Calculated properties

magnesium cobalt hydride in P4/nmm, tetragonal, Ir_{Co} defect, substitution level 1/8 by B3LYP -> calculated max. energy gap near EF 1.734 eV, calculated E_LUMO − E_HOMO 1.734 eV [experimental value: undoped Mg2CoH5 (P4/nmm): band gap 2.0 eV (empty Mg p-states to valence band edge, X-ray absorption and emission)]
NbNaS6 in Cc, monoclinic by HISS -> calculated max. energy gap near EF 2.895 eV, calculated E_LUMO − E_HOMO 2.895 eV
BaHAt in P4/nmm, tetragonal by r2SCAN+rVV10 -> calculated max. energy gap near EF 3.048 eV, calculated E_LUMO − E_HOMO 3.048 eV
Bi2SrO6 in P6_3/mcm, hexagonal, Li_{i}[0] defect, supercell size: 36 atoms by r2SCAN+D3(BJ)-ATM (remark: doubtful) -> calculated max. energy gap near EF 1.505 eV [experimental value: undoped Bi2SrO6 (P-31m): optical gap 2.0 eV (diffuse reflectance)]
Cu3P2O8 in R3, rhombohedral, Sn_{P} defect (site 1 of 2), substitution level 1/4 by GGA-PBEsol (remark: not the ground state) -> calculated max. energy gap near EF 1.282 eV, calculated E_LUMO − E_HOMO 0.074 eV
ZnSr2Te2F2 in P-4m2, tetragonal by r2SCAN0 -> calculated max. energy gap near EF 3.683 eV, calculated E_LUMO − E_HOMO 3.683 eV
Sn3As2Se6 in P-3, trigonal, Pb_{Sn} defect (6-fold site), substitution level 1/9 by B1WC -> calculated max. energy gap near EF 0.717 eV, calculated E_LUMO − E_HOMO 0.717 eV
PuNa3O4 in Fmmm, orthorhombic, Ar_{i}[0] defect, supercell size: 32 atoms by HSE -> calculated max. energy gap near EF 1.113 eV, calculated E_LUMO − E_HOMO 0.679 eV, total spin magnetic moment of the cell 12 μB, maximum site-projected spin moment 2.828 μB
gold monoiodide in Fddd, orthorhombic by DD-r2SCANH -> calculated max. energy gap near EF 3.155 eV, calculated E_LUMO − E_HOMO 3.155 eV
Zn2MgTe3 in P2_1, monoclinic, Al_{Zn} defect (site 1 of 2), substitution level 1/8 by HSE -> calculated max. energy gap near EF 2.239 eV, calculated E_LUMO − E_HOMO 0.000 eV
cuprous nitride in Pm-3m, cubic, F_{N} defect, substitution level 1/8 by HSEsol -> calculated max. energy gap near EF 0.965 eV, calculated E_LUMO − E_HOMO 0.965 eV [experimental value: undoped Cu3N (Pm-3m): band gap 1.75 eV]
Cs3KCl4 in Cmmm by B3LYP -> calculated max. energy gap near EF 6.345 eV, calculated E_LUMO − E_HOMO 6.345 eV
wurtzite-stannite Cu2MgSiS4, Ti_{Si} defect, substitution level 1/4 by r²SCAN -> calculated max. energy gap near EF 1.460 eV, calculated E_LUMO − E_HOMO 1.460 eV [experimental value: undoped Cu2MgSiS4 (Pmn21): optical gap 3.2 eV (at an unstated temperature, by diffuse reflectance)]
Cd5S3Se2 in Cm, monoclinic, P_{S} defect (site 1 of 2), substitution level 1/9 by DFT-LDA -> calculated max. energy gap near EF 0.613 eV, calculated E_LUMO − E_HOMO 0.000 eV
AlGa3P3As in Pmm2, orthorhombic, Zn_{Al} defect, substitution level 1/4 by GGA-PBEsol -> calculated max. energy gap near EF 1.187 eV, calculated E_LUMO − E_HOMO 0.000 eV
Zn2SeTe in P1, triclinic, As_{Se} defect (site 1 of 2), substitution level 1/8 by r2SCAN+rVV10 -> calculated max. energy gap near EF 1.583 eV, calculated E_LUMO − E_HOMO 0.000 eV [experimental value: undoped ZnSe0.5Te0.5 (alloy, F-43m): band gap 2.12 eV]
MnCuRbTe2 in Imm2, orthorhombic, V_{Mn}[0] defect, supercell size: 30 atoms by HSE -> calculated max. energy gap near EF 1.712 eV, calculated E_LUMO − E_HOMO 0.000 eV, total spin magnetic moment of the cell 3 μB, maximum site-projected spin moment 4.364 μB
Al2Mg2CaN4 in Cm, monoclinic by HSE -> calculated max. energy gap near EF 3.420 eV, calculated E_LUMO − E_HOMO 3.420 eV
cubic boron nitride, N_{i}[0] defect, supercell size: 54 atoms by HSEsol -> calculated max. energy gap near EF 1.544 eV, calculated E_LUMO − E_HOMO 0.575 eV, total spin magnetic moment of the cell 1 μB, maximum site-projected spin moment 0.521 μB [experimental value: undoped BN (cubic (zincblende), F-43m): band gap 6.0 eV (indirect)]
CsKCl2F2 in I4mm, neutral K-on-Cs antisite, 30-atom cell by HISS -> calculated max. energy gap near EF 5.355 eV, calculated E_LUMO − E_HOMO 5.355 eV
Zn5HgS4Se2 in P3m1, trigonal, As_{S} defect (site 1 of 4), substitution level 1/16 by GGA-PBEsol -> calculated max. energy gap near EF 0.770 eV, calculated E_LUMO − E_HOMO 0.000 eV
Cd8S7Se in Pmm2, orthorhombic, V_{S}[0] defect (site 1 of 5), supercell size: 32 atoms by vdW-DF-cx -> calculated max. energy gap near EF 1.205 eV, calculated E_LUMO − E_HOMO 1.205 eV
Cd2Cu2Ba2S5 in C2/m, monoclinic, Ag_{Cu} defect, substitution level 1/6 by r²SCAN -> calculated max. energy gap near EF 1.389 eV, calculated E_LUMO − E_HOMO 1.389 eV [experimental value: undoped Cd2Cu2Ba2S5 (C2/m): band gap 2.21 eV (UV-vis diffuse reflectance)]
CsCuS in Cmcm, neutral Cu vacancy, 36-atom cell by DD-r2SCANH (remark: doubtful: the k-mesh, or the interpolation on it, may be too coarse) -> calculated max. energy gap near EF 2.693 eV
thorium nitride fluoride in R-3m, rhombohedral, Ce_{Th} defect, substitution level 1/8 by HSE -> calculated max. energy gap near EF 2.405 eV, calculated E_LUMO − E_HOMO 2.405 eV [experimental value: undoped ThNF (R-3m): band gap 3.0 eV (approximate experimental value)]
Au2MgF8 in C2/m, monoclinic by HSE06+D3 (remark: doubtful: two programs disagree under rVV10) -> calculated max. energy gap near EF 3.805 eV, calculated E_LUMO − E_HOMO 3.805 eV
Cd8S3Se3Te2 in Pm, neutral S vacancy (site 1 of 2), 32-atom cell by HSE -> calculated max. energy gap near EF 1.794 eV, calculated E_LUMO − E_HOMO 1.794 eV
Al2In6P5As3 in P1, triclinic by DD-RSH-CAM -> calculated max. energy gap near EF 1.303 eV, calculated E_LUMO − E_HOMO 1.303 eV
Sc7NaC6 in P1, triclinic, intermediate pair by HSE -> calculated max. energy gap near EF 0.842 eV, calculated E_LUMO − E_HOMO 0.000 eV
MoO3-II in P21/m, Au substituting for Mo, 1 in 8 by GGA-PBEsol -> calculated max. energy gap near EF 0.531 eV, calculated E_LUMO − E_HOMO 0.531 eV [experimental value: undoped MoO3 (Pnma): optical gap 3.05 eV (direct edge, optical spectra)]
kesterite copper zinc tin sulfide, Be_{Sn} defect, substitution level 1/4 by HSE (remark: doubtful) -> calculated max. energy gap near EF 1.386 eV, total spin magnetic moment of the cell 0.250 μB, maximum site-projected spin moment 0.048 μB
InScRb2Cl6 in R-3, rhombohedral, V_{Rb}[0] defect, supercell size: 30 atoms by DD-RSH-CAM -> calculated max. energy gap near EF 2.586 eV, calculated E_LUMO − E_HOMO 2.345 eV, total spin magnetic moment of the cell 1 μB, maximum site-projected spin moment 0.500 μB